Computed values

crystal, symmetry, system, method, remark, result, expt.
ordered In0.25Ga0.75P0.75Sb0.25, P3m1, -, DFT-r2SCAN, without LO-TO splitting, highest-frequency Γ mode without LO–TO splitting 365 cm-1, -
Ag4SSe, P4mm, -, DFT-r2SCAN, -, computed bandgap energy 0.79 eV, -
In4Sn, C2/m, +0.75% biaxial strain in the (001) plane, DFT-PBEsol, -, computed bandgap energy 0.00 eV, -
η-AuSn4, Ccce, +1.6% biaxial strain in the (010) plane, HISS+SOC, -, average volume per atom 25.4 Å3/atom, unstrained AuSn4 (Aea2): volume 24.84 Å³/atom (diffraction)
ZnCoB, P4/nmm, -, AM05, doubtful: it includes the strain energy of another functional's geometry, enthalpy of formation -0.13 eV per atom, -
Ag6AsPS8, Pm, -, DFT-HSE06, -, mean P–neighbor distance (4 nearest neighbors) 2.058 Å; mean As–neighbor distance (4 nearest neighbors) 2.184 Å, -
LiScTe2, P-3m1, -, DFT-PBEsol, doubtful, ⟨ε∞⟩ 12.77; isotropically averaged refractive index n(λ → ∞) 3.573, -
Pd3S2, R32, -, DFT-HSE06, without LO-TO splitting, highest-frequency Γ mode without LO–TO splitting 276 cm-1, -
LaRu2SiGeN, I4mm, -, DFT-PBEsol, -, mean density of states in a window of roughly ±0.4 eV centred on EF 0.476 states/eV per atom; highest Gamma-point phonon wavenumber of the calculated cell 909.1 cm-1, -
Ti4Zn, I4/mmm, -1.2% biaxial strain in the (100) plane, DFT-PBEsol, without LO-TO splitting, highest-frequency Γ mode without LO–TO splitting 274 cm-1, -
LaZn3Ga, I4mm, -, PET-OMat-S (machine-learned potential), -, enthalpy of formation -0.44 eV per atom, -
LaPtSn, P-6m2, -1.2% biaxial strain in the (11-20) plane, DFT-PBEsol, -, lowest ω_opt(Γ) (< 0 if imaginary) 80.92 cm-1, -
Nb3Ru6Mn2Fe, Immm, -, DFT-r2SCAN, -, density 9.890 g/cc; mean nearest-neighbour (NN) spacing 2.657 Å; unit cell dimension a 4.364 Å; unit cell dimension b 6.175 Å; cell parameter along the c axis 13.09 Å; mean Fe–neighbor distance (8 nearest neighbors) 2.649 Å, -
La4Pt2CuAg5, Fmm2, -, WC, -, mean density of states in a window of roughly ±0.4 eV centred on EF 0.670 states/eV per atom, -
BaSrFeTaO6, F-43m, -, LAK, not the ground state; doubtful, directional harmonic mean hole mass ⟨1/mh*⟩⁻¹ 0.687 m₀, -
ZrAu2Zn, Fm-3m, -, DFT-r2SCAN, -, average volume per atom 17.8 Å3/atom, -